Simulation summary

Calculations on Ga3AlNP3 in Pmm2 with GGA-PBEsol (remark: doubtful) yield an electron effective mass of 0.12 m0.

Experimentally, HgS (P3221) has a band gap of 2.1 eV (red form). With vdW-DF-cx, we obtain for cinnabar (HgS) in P3221 a calculated Eg (direct) of 0.700 eV.

Calculations on intermetallic UPt4Au in F-43m with PET-OMat-S (machine-learned potential) yield a longitudinal acoustic velocity (polycrystalline average) of 4.075 km/s, a transverse wave speed cT in a polycrystalline solid of 2.176 km/s and a θD^el of 277.0 K.

With v2-sregTM, we obtain for intermetallic Rh3Zn in Imm2 (biaxial ε∥ = -0.75%, (100) plane) a density of states within about 0.2 eV of the Fermi energy of 0.693 states/eV per atom and a mean carrier speed at the Fermi energy of 4.217 10⁵ m/s.

With PET-OMat-S (machine-learned potential), we obtain for the gold zinc arsenide AuZnAs in P63mc a mean atomic volume of 21 Å³ per atom.

Calculations on the strontium iron tantalum oxide Sr2FeTaO6 in P4/mmm (biaxial ε∥ = +1%, (001) plane) with N12-SX yield a maximum site-projected spin moment of 4.144 Bohr magnetons.

Calculations on MoNi7 in P-6m2 (-0.5% biaxial strain in the (0001) plane) with HSE12s yield a density of states within about 0.2 eV of the Fermi energy of 0.588 states/eV per atom, a strain energy of 0.691 meV per atom and a direction-averaged in-plane stress σip (positive for tension) of -2.144 GPa.

Experiment gives unstrained CdSiAs2 (I-42d) a band gap of 1.55 eV. Calculations on chalcopyrite CdSiAs2 (biaxial ε∥ = -2.25%, (100) plane) with revM06 yield a calculated Eg (direct) of 2.856 eV.

Calculations on intermetallic Ti8CoZn3 in P4/mmm with GGA-PBEsol yield a mean atomic volume of 15 Å³ per atom.

Calculations on CsKSF6 in P312 with HSE yield a mean atomic volume of 22 Å³ per atom.

With HSE, we obtain for GeZrF6 in Cmme a calculated Eg (direct) of 6.014 eV and a median optical excitation energy of 10.79 eV.

With r2SCAN+SOC, we obtain for AgCu3Se2 in C2/m a density of states within about 0.4 eV of the Fermi energy of 0.113 states/eV per atom.

With HSE12s, we obtain for the rhenium iron silicide ReFe2Si3 in Cmmm a net magnetization of 0.9 μB/atom.

Calculations on the magnesium selenide MgSe2 in C2/c with r2SCAN-L (remark: doubtful: so small a gap may close between the k-points) yield a calculated band gap of 0.1 eV.

Calculations on ScTaO4 in Cmmm (+1% uniaxial strain along [010]) with B3LYP yield a calculated band gap of 4.1 eV.

Calculations on intermetallic Y3Co3Sn in Cmcm with r²SCAN (remark: doubtful: two programs disagree under PBEsol) yield a maximum site-projected spin moment of 1.417 Bohr magnetons.